## rhombohedral ordered Cs0.5Rb1.5O (R-3m)
DFT-HSE06 results
volume per atom: 31.7 A^3/atom

## Sr3V2O8 (R-3m)
r2SCAN+U results
volume per atom: 14.1 A^3/atom
experiment: volume 14.10 Å³/atom (diffraction)